Simulation summary

## ZrW3Se7Te (P3m1)
r2SCAN+D3(BJ) results
remark: without LO-TO splitting
highest Γ-point phonon frequency: 306 1/cm

## CaWO4 (I41/a), +3% uniaxial strain along [001]
GLLB-SC results
calculated minimum vertical band gap: 6.727 eV

## MoGe2C3 (P3m1, trigonal), on the lattice of MoSi2C3
r2SCAN results
remark: without LO-TO splitting
highest Γ-point phonon frequency: 824 1/cm

## ordered GaAs0.2Sb0.8 (I-4m2, tetragonal)
r2SCAN results
me*: 0.02 m_e

## NaRa2O6Cl (Fm-3m, cubic)
r2SCAN results
density ρ: 7.231 g/cm^3
mean nearest-neighbour (NN) spacing: 2.020 Å
unit-cell parameter a: 8.228 Å
mean Cl-site bond distance (CN = 6): 1.704 Å

## Cu3TaS3Te (R3m, rhombohedral)
r2SCAN results
unit-cell parameter a: 8.072 Å
c: 9.370 Å
density ρ: 5.610 g/cm^3
mean nearest-neighbour (NN) spacing: 2.355 Å
average distance from S to its 4 nearest neighbors: 2.340 Å

## Ba3Hf2O7 (I4/mmm, tetragonal), +1.5% biaxial strain in the (100) plane, other dimensions held
B3PW91 results
calculated minimum vertical band gap: 5.556 eV

## ErNbSi (P4/nmm, tetragonal)
HSE06 results
remark: doubtful: the run may have ended in a false, metastable or unconverged electronic or spin state
magnetic moment per atom: 0.77 μB per atom

## B19 WIr (Pmma), +1.6% biaxial strain in the (001) plane, other dimensions held
r2SCAN results
frequency of the lowest Γ-point optical mode (negative values denote imaginary frequencies): 72.80 1/cm

## chalcopyrite AGS (I-42d, tetragonal)
HSE06 results
frequency of the lowest Γ-point optical mode (negative values denote imaginary frequencies): 40.41 1/cm

## lanthanum scandium oxide (R3c, rhombohedral)
GW (G0W0 from r2SCAN) results
calculated minimum vertical band gap: 6.388 eV
experimental value: LaScO3 (Pnma): band gap 6.0 eV (onset of optical conductivity)

## ordered In0.25Al0.75Sb (P3m1, trigonal)
r2SCAN results
density ρ: 4.599 g/cm^3
mean nearest-neighbour (NN) spacing: 2.695 Å
unit-cell parameter a: 4.418 Å
c: 14.58 Å
mean Sb-site bond distance (CN = 4): 2.716 Å

## cobalt monosilicide (Immm, orthorhombic), on the lattice of RuSi
r2SCAN results
magnetic moment per atom: 0.31 μB per atom

## ordered Cs0.8K0.2H (R-3m, rhombohedral)
r2SCAN+SOC results
remark: doubtful
me*: 0.50 m_e

## KNa4CuO2Se (P4/mmm, tetragonal)
PBEsol results
average volume per atom: 20.7 Å^3/atom

## 1T-hafnium(IV) telluride, at 0.5 GPa
r2SCAN+D3(BJ) results
remark: without LO-TO splitting
highest Γ-point phonon frequency: 184 1/cm

## WPtCu (P4/nmm, tetragonal)
HSE06 results
frequency of the lowest Γ-point optical mode (negative values denote imaginary frequencies): 52.70 1/cm

## ordered In0.5Ga0.5N (Pmc21, orthorhombic)
LDA results
average volume per atom: 13.0 Å^3/atom

## Mn3Mo (Immm, orthorhombic)
PBEsol results
average volume per atom: 11.9 Å^3/atom

## Zn2AsI (I-42d)
vdW-DF-C09 results
average volume per atom: 27.6 Å^3/atom

## Cu2VS4 (P-42m)
HSEsol results
density of states N(E) averaged over approximately EF ± 0.4 eV: 0.513 states/eV per atom

## Na2HgSiS4 (I-42m, tetragonal), -4.5% uniaxial strain along [110]
HSE06 results
mean lateral strain ε_lat: 1.030 %

## Ge2Si (I-4m2, tetragonal)
HSE06 results
calculated band gap: 1.06 eV

## Y2SeO5 (Aem2, orthorhombic)
HSE06+D3(BJ) results
me*: 1.68 m_e

## In3Al2Sb2As3 (R3m), +2% uniaxial strain along [1-100]
r2SCAN0+SOC results
average volume per atom: 28.5 Å^3/atom

## MoSbBi (I4/mmm), +1.5% biaxial strain in the (001) plane, other dimensions held
LDA results
density of states N(E) averaged over approximately EF ± 0.2 eV: 0.575 states/eV per atom

## ordered InSe0.5S0.5 (P3m1, trigonal)
rev-vdW-DF2 results
calculated band gap: 0.30 eV

## Fr2RbBiH2F4 (I4/mmm)
PBEsol results
directional harmonic mean hole mass ⟨1/mh*⟩⁻¹: 0.711 m_e
highest phonon frequency at q = 0 for the cell used in the calculation: 1241 1/cm

## YNiB2 (Amm2, orthorhombic)
PBEsol+SOC results
density of states N(E) averaged over approximately EF ± 0.4 eV: 0.562 states/eV per atom

## SnPt2Se6 (P-3m1), +1.5% biaxial strain in the (0001) plane, other dimensions held
r2SCAN+D3(BJ) results
mean nearest-neighbour (NN) spacing: 2.593 Å
minimum first-shell coordination distance d_min of Se: 2.531 Å
d_max from Se to its first coordination shell: 2.712 Å

## RhPt (P4/mmm, tetragonal)
r2SCAN results
frequency of the lowest Γ-point optical mode (negative values denote imaginary frequencies): 160.1 1/cm

## TiSe2 (P21/c)
SCAN results
remark: doubtful: it includes the strain energy of another functional's geometry
heat of formation: -1.07 eV/atom